DFT results

* Sr<sub>3</sub>VO<sub>4</sub> (P2/c, #13): DFT-PBEsol volume 14.5 Å3/atom
* BaIrRhP2 (I-4m2): DFT-PBEsol E<sub>form</sub> -0.98 eV per atom
* K2FeGeTe4 (I-42m): SevenNet-l3i5+D3(BJ) (machine-learned potential) modulus of rigidity (Hill average) 9.85 GPa, aggregate Young's modulus Y (VRH) 25.51 GPa, elastic stiffness c11 31.27 GPa, elastic stiffness c12 17.35 GPa, elastic stiffness c13 12.49 GPa, elastic stiffness c33 40.08 GPa
* Sc<sub>2</sub>ZrAuCu<sub>2</sub>Al<sub>3</sub> (Amm2, #38): DFT-r2SCAN computed bandgap energy 0.00 eV
* CdHg<sub>5</sub>Se<sub>2</sub>Te<sub>4</sub> (C2, #5): PET-MAD-S 1.6+D3(BJ) (machine-learned potential) modulus of rigidity (Hill average) 11.62 GPa, aggregate Young's modulus Y (VRH) 31.99 GPa, maximum phonon frequency at Γ (simulation cell) 170.5 cm-1, ΔE<sub>mix</sub> vs. I-4m2 Hg<sub>3</sub>SeTe<sub>2</sub> and I-4m2 Cd<sub>3</sub>SeTe<sub>2</sub> -3.250 meV atom⁻¹, polycrystalline Poisson's ratio ν (Hill average) 0.376, longitudinal wave velocity of the polycrystalline aggregate 2.792 km/s
* Au4AgSn3 (Pmm2), +1% uniaxial strain along [001]: PET-OMat-S (machine-learned potential) strain energy per atom 0.181 meV atom⁻¹, uniaxial normal stress (compression negative) 0.224 GPa
* Cs2KLa3Te6 (C2/m), on the lattice of Cs2KAc3Te6: DFT-PBEsol computed bandgap energy 1.73 eV
* Ni<sub>2</sub>Ag<sub>3</sub> (R-3m, #166): AM05 (remark: doubtful) max. atomic spin moment m<sub>s</sub> 0.249 μB
* LiCuGa2SeS3 (Cm): DFT-r2SCAN volume 19.8 Å3/atom
* In<sub>4</sub>Al<sub>2</sub>NSb<sub>5</sub> (Pm, #6): WC (remark: doubtful: it includes the strain energy of another functional's geometry) E<sub>form</sub> 0.04 eV per atom
* CaGaAsO (P6<sub>3</sub>mc, #186), keeping the CaAlAsO lattice: r2SCAN+D3(BJ)-ATM (remark: without LO-TO splitting) top zone-centre optical mode 656 cm-1
* Au3SnSb2 (I4/mmm): SG4 E<sub>form</sub> -0.09 eV per atom
* ordered W<sub>0.25</sub>Mo<sub>0.75</sub>Se<sub>2</sub> (P-6m2, #187), -0.75% [11-20] uniaxial strain: rVV10 lowest ω<sub>opt</sub>(Γ) (< 0 if imaginary) 15.47 cm-1
* rutile lead(IV) oxide, biaxially strained by +2.4% in the (100) plane, cell otherwise fixed: PET-OMAD-S (machine-learned potential) (remark: without LO-TO splitting) top zone-centre optical mode 546 cm-1; vs measured: unstrained PbO2 (P42/mnm): highest zone-centre phonon = 653 cm⁻¹ (Raman)
* HfTa<sub>3</sub>Nb<sub>2</sub>C<sub>6</sub> (P3m1, #156): MACE-MPA-0 (machine-learned potential) E<sub>form</sub> -0.69 eV per atom
* Cu2ThSb2 (P-3m1): PET-OMat-S (machine-learned potential) (remark: without LO-TO splitting) top zone-centre optical mode 202 cm-1